CuHgAs (P63mc) by PET-MAD-S 1.6 (machine-learned potential) (remark: without LO-TO splitting) → top zone-centre optical mode 208 1/cm
Al4SiGe3P4 (Cm) by DFT (PBEsol) → wavenumber of the lowest-lying optical phonon at the Brillouin zone centre (negative if imaginary) 63.11 1/cm
Cr3Si-type RhNb3 by HSE12 → calculated band gap Eg 0.00 eV; vs measured: band gap 0 eV (a metal, no gap)
monoclinic HgLiBr3 (C2/m) by optB88-vdW (remark: without LO-TO splitting) → top zone-centre optical mode 294 1/cm
tetragonal Sc2HgSe4 (P-42m), on the lattice of HgGa2Se4 by DFT (PBEsol) → wavenumber of the lowest-lying optical phonon at the Brillouin zone centre (negative if imaginary) 16.36 1/cm
tetragonal Mg4LaGe3 (P4/mmm) by DFT (PBEsol) → DOS within ~0.2 eV of EF 0.333 states/eV per atom, modulus of rigidity (Hill average) 31.76 GPa, Young's modulus (Voigt–Reuss–Hill average) 80.95 GPa, elastic constant C11 117.9 GPa, elastic constant C12 23.06 GPa, elastic constant C13 40.44 GPa
monoclinic TiSrP2O8 (C2/m) by r2SCAN meta-GGA → ρ_calc 3.480 g/cm³, mean nearest-neighbour distance 1.650 Å, lattice constant a 8.115 Å, b lattice parameter 5.209 Å, lattice constant c 7.361 Å, interaxial angle β in the conventional cell 93.50 degrees; vs measured: TiSrP2O8 (C2/c): density 3.492 g/cm³ (single crystal, 298 K, X-ray density, single-crystal X-ray diffraction)
tetragonal CuRbCs4O2Te (P4/mmm), +1.12% shear strain between [110] and [001] by PBEsol+U → E_strained − E_unstrained 0.061 meV/atom, shear stress σs 0.051 GPa